| compound | functional | calculated bandgap energy [eV] | lab value |
|---|---|---|---|
| gallium antimonide | GLLB-SC | 0.59 | band gap 0.81 eV (zincblende, 4 K) |